Computed values

We ran r2SCAN on Cu4S3O in I-42m and found that its cell volume per atom is 15.7 Å³ per atom. We ran PET-MAD-S 1.6+D3(BJ) (machine-learned potential) on MgZn2CdTe2Se2 in Pm and found that its formation energy per atom is -0.80 eV atom⁻¹. We ran r²SCAN+D3(BJ) on BeCu2GeTe3Se in P1, #1 and found that its formation energy per atom is -0.23 eV atom⁻¹. When CsScS2O8 in P-3m1, #164 (on the lattice of RbScS2O8) is calculated with LDA, the static dielectric constant κ is 6.7. When RbKNaSb in F-43m, #216 is calculated with HSE06, the cell volume per atom is 34.8 Å³ per atom. When HfZrN2O in I4mm, #107 (at 12 GPa) is calculated with PBEsol, the cell volume per atom is 16.2 Å³ per atom. When SrCuIn in C2/m is calculated with AM05, the electronic density of states near the Fermi level (within about 0.2 eV) is 0.535 states/eV per atom. When Ag4S3O3 in P1, #1 is calculated with r2SCAN, the mass per unit volume is 5.697 g cm⁻³, the average distance from each atom to its closest neighbor is 2.115 Å, the lattice constant a is 4.194 Å, the b-axis lattice constant is 5.941 Å, the unit cell dimension c is 7.326 Å and the average distance from O to its 2 nearest neighbors is 2.028 Å. We ran PBEsol on BaZn2Al2 in P4/mmm and found that its electronic density of states near the Fermi level (within about 0.2 eV) is 0.426 states/eV per atom, its Hill shear modulus is 40.99 GPa, its Hill Young's modulus EH is 98.95 GPa, its second-order elastic constant C11 is 108.8 GPa, its second-order elastic constant C12 is 16.48 GPa and its second-order elastic constant C13 is 40.16 GPa. We ran r2SCAN on RhPdZnGe in P4mm, #99 and found that its ab-plane ρ × λ is 10.55 10⁻¹⁶ Ω m² and its bulk resistivity × MFP, c direction is 20.68 10⁻¹⁶ Ω m². When aluminum vanadate (AlVO4) in Cmcm, #63 is calculated with PBEsol, the static dielectric constant κ is 9.5. Experiment gives unstrained FeSi2 (β, Cmce) a band gap of 0.85 eV (direct, approximate). When tetragonal iron disilicide (-2% uniaxial strain along [001]) is calculated with HSE06, the calculated band gap is 0.00 eV. We ran r2SCAN on Al2Ga2SbAs3 in Pmm2 (+0.75% biaxial strain in the (001) plane) and found that its E_strained − E_unstrained is 0.944 meV/atom and its mean in-plane stress (negative in compression) is 0.820 GPa. We ran r²SCAN+rVV10 on TaZr2S6 in P-3m1 and found that its cell volume per atom is 21.6 Å³ per atom. We ran r2SCAN on K4GaI5 in I4, #79 and found that its lowest optical phonon frequency at Γ (imaginary shown as negative) is 30.44 1/cm, its mean electronic dielectric constant ε∞ is 3.226, its long-wavelength index of refraction (isotropic average) is 1.796 and its birefringence Δn (ne − no) is 0.009. When RaGa2H6 in R3m, #160 is calculated with PET-MAD-S 1.6 (machine-learned potential) (remark: without LO-TO splitting), the highest-frequency Γ mode without LO–TO splitting is 1863 1/cm. When TiNbV4 in F-43m is calculated with HSE12s (remark: without LO-TO splitting), the highest-frequency Γ mode without LO–TO splitting is 284 1/cm. We ran MS1 on Mg6TiO8 in Fm-3m (-1.5% uniaxial strain along [001]) and found that its calculated band gap is 4.22 eV. We ran LDA on LaOsH6 in R-3m (remark: doubtful) and found that its formation energy per atom is -0.37 eV atom⁻¹. When HfZnNiAl in F-43m, #216 is calculated with PBEsol (remark: doubtful: two programs disagree under PBEsol), the electron-phonon coupling parameter is 0.498. When In3Al2PSb4 in R3m, #160 is calculated with PBEsol, the second-order elastic constant C44 is 21.61 GPa, the Poisson's ratio from the Hill-averaged bulk and shear moduli is 0.293, the calculated Vickers hardness (empirical relation) is 3.639 GPa, the longitudinal sound velocity vl (polycrystalline) is 4.056 km/s, the vt (polycrystal) is 2.195 km/s and the elastic-constant Debye temperature TD is 233.6 K. We ran PBEsol on In2BiP in P-4m2, #115 and found that its Hill shear modulus is 18.56 GPa, its Hill Young's modulus EH is 49.17 GPa, its frequency of the highest optical mode at Γ in the computed cell is 271.7 1/cm, its enthalpy of mixing ΔH_mix from the F-43m end members InP and InBi is 77.61 meV/atom, its Poisson's ratio from the Hill-averaged bulk and shear moduli is 0.325 and its longitudinal sound velocity vl (polycrystalline) is 3.380 km/s. When barium hexafluorostannate (BaSnF6) in R-3m, #166 (-2% uniaxial strain along [11-20]) is calculated with DD-RSH-CAM+SOC, the calculated band gap is 11.85 eV. When Zr3PdAl3Si2 in P-62m, #189 is calculated with LDA, the cell volume per atom is 16.4 Å³ per atom. We ran DD-RSH-CAM on Ag2CdZn3AlGaS8 in P1 and found that its calculated Eg (direct) is 3.503 eV. We ran r²SCAN0 on AuIn3Sb2Te2 in P-4m2, #115 (on the lattice of AgIn3Sb2Te2) (remark: doubtful: the run may have ended in a false, metastable or unconverged electronic or spin state) and found that its calculated band gap is 0.48 eV. We ran WC on Sr2OIBr in Ima2, #46 and found that its electron effective mass m* is 0.31 m_e. We ran r2SCAN on AuIn in P21/m, #11 and found that its electronic density of states near the Fermi level (within about 0.2 eV) is 0.281 states/eV per atom and its ⟨vF⟩ is 11.66 10⁵ m/s. When La3NOS2 in C2/m, #12 (+2.25% shear strain between [100] and [010]) is calculated with r2SCAN, the E_strained − E_unstrained is 1.515 meV/atom and the shear stress σs is 0.946 GPa. We ran PET-OMat-S+D3(BJ) (machine-learned potential) on Cu2ZnI2Cl2 in Cmm2 and found that its vt (polycrystal) is 1.607 km/s and its elastic-constant Debye temperature TD is 182.7 K. We ran HSE06 on Ba2OsInO6 in Fm-3m, #225 (remark: not the ground state) and found that its formation energy per atom is -2.02 eV atom⁻¹. In the lab, Ca2V2O7 (P-1) shows a band gap of 2.67 eV (powder, UV-visible absorption edge). When calcium pyrovanadate (Ca2V2O7) in P-1, #2 is calculated with r2SCAN, the calculated Eg (direct) is 3.265 eV.